Calculated properties

DFT (PBEsol) run on HfTaTe4, sheet, +3% biaxial strain in its plane finished: DOS within ~0.2 eV of E_F = 0.531 states/eV per atom
PBE0@PBE run on trigonal In3GaSe3S in P3m1, (0001) biaxial strain, ε_∥ = +1%, ε_⊥ = 0 finished: calculated VBM–CBM gap = 1.54 eV
PET-MAD-S 1.6 (machine-learned potential) run on trigonal PbGe2Se3 in P-3m1 finished: E_form = -0.30 eV per atom
r2SCAN meta-GGA run on tetragonal FeAu2Ni intermetallic in P4/mmm (remark: not the ground state) finished: DOS within ~0.2 eV of E_F = 0.864 states/eV per atom, spin polarisation near the Fermi level = -70.84 %, largest atomic spin magnetic moment = 3.268 μ_B
MACE-MPA-0 (machine-learned potential) run on TaMo2CN2 in Amm2 (remark: without LO-TO splitting) finished: highest phonon wavenumber at q = 0 (without LO–TO splitting) = 594 cm^-1
r2SCAN meta-GGA run on cubic AgCuCoSn intermetallic in F-43m, at a pressure of 2.5 GPa finished: DOS within ~0.2 eV of E_F = 0.285 states/eV per atom, ⟨v_F⟩ = 7.944 10⁵ m/s, spin polarisation near the Fermi level = -12.10 %
PBE+D3(BJ) run on trigonal Ti2SSe3 in P3m1 finished: a-axis length = 3.448 angstrom, c lattice constant = 11.60 angstrom, ρ = 5.070 g/cc, avg. NN distance r_NN = 2.496 angstrom
DFT (PBE) run on anti-Ruddlesden-Popper Ca4Sb2O in I4/mmm finished: volume = 25.9 Å³ per atom [measured: volume = 25.53 Å³/atom (diffraction)]
PBEsol+D3(BJ) run on alpha-SnCN2H5I3 in Amm2, -1.5% uniaxial deformation along [010] finished: average electron effective mass = 0.25 m_e
DFT (PBE) run on Ge5Si9 in R3m finished: volume = 21.5 Å³ per atom
r2SCAN meta-GGA run on rock-salt aluminum arsenide in Fm-3m finished: speed of sound (longitudinal, polycrystalline) = 5.631 km/s, polycrystalline shear wave velocity = 3.033 km/s, θ_D^el = 383.4 K [measured: AlAs (F-43m): longitudinal speed of sound = 5.7 km/s (approximate, derived from GaAs/AlAs superlattice line frequencies with elastic model, along growth axis, Raman folded acoustic phonons); AlAs (sphalerite, F-43m): Debye temperature = 400 K]
revPBE+D3(BJ) run on wurtzite GaN in P63mc, +2% biaxial strain in the (0001) plane finished: lowest optical phonon frequency at Γ (imaginary shown as negative) = 181.0 cm^-1